Simulation summary

MnFePd3Ni3 (P-4m2) was studied in GGA-PBEsol, where its total magnetic moment per atom equals 1.21 μ_B/atom.

10H-zinc(II) sulfide (P63mc) (pressurized to 1.5 GPa) was studied in GGA-PBE, where its V/N equals 19.8 Å3/atom. Experimentally, ZnS (10-layer polytype, P63mc) at ambient pressure has a volume of 19.76 Å³/atom (diffraction).

rutile vanadium(IV) oxide (biaxial ε_∥ = +1.2%, (001) plane) was studied in GGA-PBE, where its lattice strain perpendicular to the (001) planes equals -0.734 %.

SnSi2O6 (C2) was studied in revPBE+D3(BJ), where its theoretical band-gap energy equals 3.41 eV.